Within LDA, ordered Mg0.5Zn0.5Te in P3m1, no. 156 (ε_biax = -2.4% in the (0001) plane) is found to have a volume of 29.4 Å³ per atom.
MgSO4 in F-43m, no. 216 (external pressure of 1.5 GPa) was studied in r2SCAN, where its volume equals 19.2 Å³ per atom. When MgSO4 (Pnma) at ambient pressure is measured, the volume is 11.30 Å³/atom (4 K, diffraction).
ordered GeS0.25Se0.75 in Pm, no. 6 (external pressure of 2 GPa) was studied in LDA, where its volume equals 20.2 Å³ per atom.
Au2In in P63/mmc, no. 194 was studied in PET-OMat-S (machine-learned potential), where its volume equals 19.8 Å³ per atom.
Co3Cu in P4/mmm, no. 123 was studied in PBEsol, where its volume equals 10.6 Å³ per atom.
ordered Hf0.5Zr0.5SiN2O in P1, no. 1 was studied in PBE, where its volume equals 14.5 Å³ per atom.
Within PET-OMAD-S (machine-learned potential), TaVO5 in Cmmm, no. 65 is found to have a volume of 17.1 Å³ per atom. In experiments on TaVO5 (Pnma), the volume is 16.19 Å³/atom (diffraction).
Within PBE, Cu3NbSe2S2 in Cmm2, no. 35 (ε_biax = +1% in the (001) plane) is found to have a volume of 22.7 Å³ per atom.